Computed values

Task: estimate the r²SCAN result for hexagonal CrB2 (P63/mmc).
Answer: volume dependence of the magnetic moment, ∂ln m/∂ln V 10.9 and bulk modulus 284 GPa
When CrB2 (P6/mmm) is measured, the bulk modulus is 230 GPa (powder, high-pressure X-ray diffraction).

Q: What does r²SCAN give for monoclinic La2CrC2 (C2/m)?
A: The formation energy from the elements is -0.15 eV per atom.

Task: estimate the r²SCAN result for RbKPbBr4 (I4mm).
Answer: r2SCAN gap without SOC 2.49 eV

Task: estimate the r2SCAN+rVV10 result for Ba4SiAs4 (P-43n).
Answer: average QTAIM atomic volume of Ba 29.7 Å^3, average QTAIM atomic volume of Si 13.8 Å^3 and average QTAIM atomic volume of As 40.8 Å^3